ZrGeO4 (I41/a): calculated and measured properties

### Bulk modulus
| source | value | notes |
|---|---|---|
| DFT (r2SCAN) | 228 GPa | calculated |
| DFT (LDA) | 240 GPa | calculated |
| PET-MAD, Reuss's bound at 300 K, on a structure that the potential relaxed and DFT didn't | 210 GPa | calculated |
| rigid-ion Morse (force field) | 247.2 GPa | calculated |
| RPBE | 184 GPa | calculated |
| DFT (PBEsol) | 223.6 GPa | calculated |
| revPBE | 189 GPa | calculated |
| PBE+D3 | 211 GPa | calculated |
| DFT (PBE) | 202 GPa | calculated |
| r2SCANh | 236 GPa | calculated |
| the RPA on the bulk modulus (on r2SCAN's orbitals) | 236 GPa | calculated |
| AFQMC on the volume (with the RPA's size correction) | 234 GPa | calculated |
| hybrid DFT (HSE06) | 231 GPa | calculated |
| PBE0 | 232 GPa | calculated |
| experiment | 238 GPa | - |

### Volume
| source | value | notes |
|---|---|---|
| vdW-DF3-opt2 | 10.55 Å³/atom | calculated |
| DFT (r2SCAN) | 10.48 Å³/atom | calculated |
| DFT (PBE) | 10.75 Å³/atom | calculated |
| SevenNet-0 (machine-learned potential) | 10.85 Å³/atom | calculated |
| PBE0 | 10.39 Å³/atom | calculated |
| AFQMC on the volume (with the RPA's size correction) | 10.39 Å³/atom | calculated |
| PET-MAD-S 1.6+D3(BJ) (machine-learned potential) | 10.38 Å³/atom | calculated |
| DFT (LDA) | 10.13 Å³/atom | calculated |
| PET-OMAD-S+D3(BJ) (machine-learned potential) | 10.24 Å³/atom | calculated |
| SevenNet-l3i5 (machine-learned potential) | 10.85 Å³/atom | calculated |
| hybrid DFT (HSE06) | 10.39 Å³/atom | calculated |
| MACE-MPA-0 (machine-learned potential) | 10.87 Å³/atom | calculated |
| DFT (PBEsol) | 10.4 Å³/atom | calculated |
| RPBE | 11.01 Å³/atom | calculated |
| experiment | 10.41 Å³/atom | diffraction |